Simulation summary

Calculations on Ga2AlNAs2 [Imm2, #44] with PET-OMat-S (machine-learned potential) yield a V/N of 18.7 Å³/atom.

As measured, GaAlO3 (alloy, R-3c) has a band gap of 6.45 eV (film, XPS energy-loss onset). With LDA, we obtain for GaAlO3 [R-3] a computed direct band gap of 4.224 eV.